Simulation summary

Within DFT (r2SCAN), the (1 1 1) Li₂AgF₄ surface (#15) is found to have a surface energy of 0.46 J/m².
The point defect Nᵢ in Co₂MnSn (#225) was studied in DFT (r2SCAN), where its binding energy of one added N atom equals -1.25 eV, its volume that one added N atom takes up equals 13.2 Å³ and its change of the cell's net moment with one N atom added equals 1.66 μB.
Within DFT (r2SCAN), Ta2Te (P21/m) is found to have a shear modulus of 51 GPa and a Young's modulus of 134 GPa.
Within the study of a defect (r²SCAN, against HSE06's band edges), the point defect Si_N in β-silicon nitride is found to have a defect's formation energy in mid-gap, under the growth that favours it of 5.09 eV.
Within r²SCAN+U, LuMoO₃ (#62) is found to have a volume of 12.0 Å³ per atom.
nickel(III) oxide (Ni₂O₃) (#167) was studied in DFT (r2SCAN), where its shear modulus equals 87 GPa and its Young's modulus equals 231 GPa.
Within r²SCAN+rVV10, with faces that a learned potential relaxed and DFT didn't, Cd₂Sn₂As₃N (#5) (face: (1 1 0)) is found to have a formation energy of a 5 nm particle, from slabs that a learned potential relaxed and DFT didn't of 0.098 eV per atom.
Within r²SCANh, Sr₂₃ScSn₄O₃₂ (#65) is found to have a net moment of 0.00 μB per atom.
the (112̄6) Li₂ZrTeO₆ surface (#146) was studied in HSE06, as a correction to r²SCAN+rVV10, where its ionisation energy by HSE06 equals 7.58 eV and its electron affinity by HSE06 at the most stable face equals 2.67 eV.
Sn15VTe16 (Im-3m) was studied in r²SCAN+rVV10, where its bulk modulus equals 47 GPa.
Within DFT (r2SCAN), the (102) surface of Ac2BiO2 (I4/mmm) is found to have a work function of 2.96 eV.
Within DFT (r2SCAN), Sc₂HfN (#71) is found to have an elongation of the equilibrium shape of 1.03, a flatness of the equilibrium shape of 1.214, a share of the equilibrium shape on its main form of face of 33 %, a mean surface energy of the equilibrium shape of 1.58 J/m², a formation energy of a 5 nm particle of -0.768 eV per atom and a sphericity of the equilibrium shape of 0.91.
Within r²SCANh, La12Ag3CuGe4S28 (P3) is found to have a volume of 23.2 Å³ per atom.
Within DFT (r2SCAN), the (1 0 1) Y₂Zn₃ surface (#71) is found to have a work function of 3.05 eV.
the (011̄8) Hf₂ZrN₂ surface (#166) was studied in r²SCAN+rVV10, where its surface energy equals 2.39 J/m².
Within hybrid DFT (HSE06), In₂₇As₂₆N (#1) is found to have an energy of formation of -0.31 eV per atom.
GdMnAl4 (Cmcm) was studied in DFT (r2SCAN), where its density equals 4.86 g/cm³, its energy above competing phases equals 90 meV/atom, its cohesive energy equals 3.93 eV/atom and its states at Fermi level equals 0.43 per eV per atom.
Pt₇MoN₁₆ (#148) was studied in DFT (r2SCAN), where its bulk modulus equals 296 GPa.
Within RPBE, the (1 1 1) Pd₄ZnSi surface (#62) is found to have a surface energy of 1.13 J/m².
B3 zinc oxide was studied in hybrid DFT (HSE06), where its complexity factor of the holes in HSE06 equals 2.4, its hole mass in HSE06, in the lightest direction equals 1.59 mₑ, its hole mass in HSE06, in the heaviest direction equals 1.59 mₑ, its least vertical distance from the holes' band to the next, near its edge, in HSE06 equals 0.00 eV, its assured complexity factor of the holes in HSE06 equals 2.4 and its assured density-of-states mass of the holes in HSE06 equals 2.88 mₑ.
CuCd₂GaSeS₃ (#8) was studied in DD-r²SCANH with spin-orbit coupling, where its excess of the least direct gap over the band gap by DD-r2SCANH equals 0.00 eV.
the (1 1 0) CaSn₄Te₅ surface (#139) (against: InP) was studied in band alignment (HSE06, as a correction to r²SCAN+rVV10) (remark: about 0.8 eV more on a face of like energy), where its barrier for holes from InP by HSE06 equals -1.52 eV and its limiting barrier from InP by HSE06 equals -1.52 eV.
Within r²SCAN+rVV10, kesterite copper magnesium tin selenide is found to have a volume of 23.7 Å³ per atom.
Ca₃CoScO₆ (#167) was studied in a hybrid's calculation of manganese's light (HSE06 ΔSCF on r²SCAN+U's structure, scaled to measurement), where its energy of Mn²⁺'s emission equals 2.248 eV.